Computed values

With the study of adsorption in HSE06 (starting from r2SCAN+rVV10's structures), we obtain for the (0001) facet of silver palladium selenide (AgPd2Se3) [P-3m1, No. 164] an E_ads(O) from HSE06 of 2.68 eV, an E_ads(S) from HSE06 of 0.93 eV and an oxygen adsorption energy minus sulfur adsorption energy with the HSE06 hybrid functional of 1.75 eV.
Calculations on the (221) surface of Ta2CrRe [Fm-3m] (no spin) with r²SCAN yield a surface energy σ of 3.51 J/m^2.
Calculations on the (100) surface of Zr2NiP [P21/m] (no spin) with r²SCAN yield a work function of 4.06 eV.
With r2SCAN+rVV10, we obtain for hafnium zinc nitride (Hf6Zn6N) [Fd-3m, No. 227] a crystal elongation from the Wulff construction of 1, an ECS flatness of 1, a Wulff-shape surface energy Σγ_hkl A_hkl/ΣA_hkl of 2.18 J/m^2, a ΔEf (5 nm particle) of -0.306 eV/atom and a particle sphericity from the Wulff construction of 0.97.
With r²SCAN, we obtain for tantalum germanide (TaGe) [Pnma, No. 62] a calculated band gap of 0.00 eV.
Calculations on intermetallic TbFe8Al4 [I4/mmm, No. 139] with r²SCAN (remark: 4f moments left out) yield a magnetization M of 1.45 μ_B/atom.
Calculations on mercury nickel oxide (HgNi3O6) [C2/m, No. 12] with r²SCAN yield a calculated band gap of 0.00 eV.
Calculations on tungsten aluminum silicide (W2AlSi3) [P4mm, No. 99] with r²SCAN yield a volume of 13.8 Å³ per atom.
Calculations on Zn2SiSe4 [I-4, No. 82] with r²SCAN yield a ρ_calc of 4.84 g/cm³, a ΔE vs. competing phases of 23 meV atom⁻¹ and an atomisation energy per atom of 3.22 eV/atom.
With r²SCAN, we obtain for LiCaAlF6 [P-31c] a calculated band gap of 8.81 eV. Experimentally, LiCaAlF6 (P-31c) has an optical gap of 10.7 eV (optical absorption edge).
Calculations on the (102) facet of molybdenum manganese boride (Mo3MnB4) [Pm, No. 6] with r²SCAN yield a surface energy σ of 2.84 J/m^2.
Calculations on terbium tantalum carbide (Tb2Ta2C3) [R-3m, No. 166] with r²SCAN yield a ΔHf of -0.58 eV/atom.
Calculations on intermetallic Ca16Mg7MnBi16 [P1, No. 1] with r2SCAN+rVV10 yield a bulk modulus B0 of 33 GPa.
Calculations on the (100) facet of calcium bismuth oxide (Ca2Bi2O5) [P21/m, No. 11] with r²SCAN yield an E_vac − E_VBM of 5.24 eV.
Calculations on LaPtGaH2 [P63/mmc] with r²SCAN yield a ΔHf of -0.82 eV/atom.
Calculations on Ti2CH [R-3m] with r²SCAN yield a ΔHf of -0.77 eV/atom.
Calculations on SbAsTe3 [R3m] with r2SCAN+D4 yield a volume of 30.7 Å³ per atom.
Calculations on hcp Mg [P63/mmc] (no spin) with r²SCAN yield a ρ_calc of 1.80 g/cm³, an atomisation energy per atom of 1.71 eV/atom and a DOS at the Fermi level of 0.363 per eV per atom. When Mg (A3 (hcp), P63/mmc) is measured, the cohesive energy is 146.4 kJ/mol (enthalpy of sublimation at 298 K). When Mg (P63/mmc) is measured, the density is 1.74 g/cm³ (cast).
Calculations on the intermetallic LaPd2Ga2(112) surface [P4/nmm, No. 129] with r²SCAN (remark: on (112), S next to La, H to La and Pd) yield a dissociation barrier of adsorbed H2S (r2SCAN) of 0.08 eV and a TS energy for H2S bond scission calculated with the r2SCAN meta-GGA of -0.61 eV.
Calculations on LaSn2 [Cmmm] with r2SCAN+rVV10 yield a crystal elongation from the Wulff construction of 1.01, an ECS flatness of 1.16, a surface area fraction of the dominant form on the equilibrium crystal shape of 36 %, a Wulff-shape surface energy Σγ_hkl A_hkl/ΣA_hkl of 0.85 J/m^2, a ΔEf (5 nm particle) of -0.557 eV/atom and a particle sphericity from the Wulff construction of 0.95.
Calculations on 2H-LiNbSe2 [P63/mmc] with HSE06 with spin-orbit coupling yield a minimum direct gap minus fundamental gap from HSE06 with spin-orbit coupling of 0.56 eV and a HSE06 band gap reduction due to spin-orbit coupling of 0.01 eV.
With HSE06, we obtain for monoclinic GeP [C2/m] a calculated lowest direct bandgap of 1.74 eV and a bandgap calculated with spin–orbit coupling (SOC) of 1.50 eV. When it is measured, the band gap is 0.9 eV.
Calculations on PdSeO4 [C2/c, No. 15] with the study of doping limits (r2SCAN+rVV10, against HSE06's band edges) yield an n-type dopability limit below the conduction-band minimum (CBM) of 1.08 eV.
With DD-r2SCANH, we obtain for potassium sodium sulfide (KNaS2) [P63/mmc, No. 194] a smallest vertical gap relative to the band gap Eg, both from DD-r2SCANH of 0.00 eV.